Simulation summary

crystal; space group; case; functional; volume [Å³ per atom]; measured
Ag₁₂Sn₃Sb; Pmm2, #25; +1.5% uniaxial strain along [100]; GGA-PBEsol; 18.3; -
Mo₂SSe₂Te; P3m1, #156; -; rev-vdW-DF2; 20.9; -
W₂PtSi₃; Cm, #8; -; PET-OMAD-S (machine-learned potential); 14.0; -
Sn₂GeSiO₈; P2/m, #10; -1% biaxial strain in the (001) plane; rigid-ion Morse (force field); 10.2; -
W₂MoO₉; Cmmm, #65; +3% biaxial strain in the (100) plane; GGA-PBEsol; 15.7; -
CoNi₄Si₁₀; Immm, #71; +2% biaxial strain in the (010) plane; PET-OMat-S (machine-learned potential); 13.3; -
Si₂CGe; P4̄m2, #115; -2% biaxial strain in the (001) plane; LDA; 14.2; -
ZnSnO2; P4mm; -; LDA; 15.9; -
Ir₃Ga; Pm3̄m, #221; -; MACE-MPA-0 (machine-learned potential); 14.6; -
Si₇C₄Ge₃; R3m, #160; at 3 GPa; GGA-PBEsol; 13.6; -
LiTaO₃; P4/mbm, #127; -; GGA-PBEsol; 11.2; LiTaO3 (R3c): volume = 10.57 Å³/atom (293 K, diffraction)
AgAlTe₂; P4/mmm, #123; at 1 GPa; GGA-PBE; 24.6; AgAlTe2 (I-42d) at ambient pressure: volume = 29.31 Å³/atom (diffraction)
B2 CuPd; -; -; r²SCAN; 13.3; volume = 13.34 Å³/atom (diffraction)
CsLiTa₂O₆; Pmm2, #25; -; GGA-PBE; 19.4; -
BaWF₆; Fm3̄m, #225; -; SCAN; 23.4; -
Ti2VCu3; P3m1; at 6 GPa; SevenNet-0 (machine-learned potential); 13.3; -
HfZrTi₂O₈; Pm, #6; -1% uniaxial strain along [001]; GGA-PBE; 19.0; -
GaVS4; Cmmm; at 10 GPa; GGA-PBEsol; 16.9; -
HfSnO₄; P2/c, #13; -; SevenNet-l3i5 (machine-learned potential); 12.4; -
ZrTi₃Si₄; Pm, #6; -; PET-MAD-S 1.6 (machine-learned potential); 15.6; -
scheelite-type NaO4I; I41/a; -; r²SCAN; 13.8; volume = 14.18 Å³/atom (diffraction)
CaHgSnSe₃; P6̄, #174; -; MACE-MPA-0 (machine-learned potential); 34.6; -
4H-Si; P6₃/mmc, #194; -; vdW-DF-C09; 20.6; Si (Fd-3m): volume = 20.02 Å³/atom (300 K, diffraction)
MgZn₃O₄; Pm, #6; Pm order with 38% unlike pairs; PET-OMat-S (machine-learned potential); 12.4; -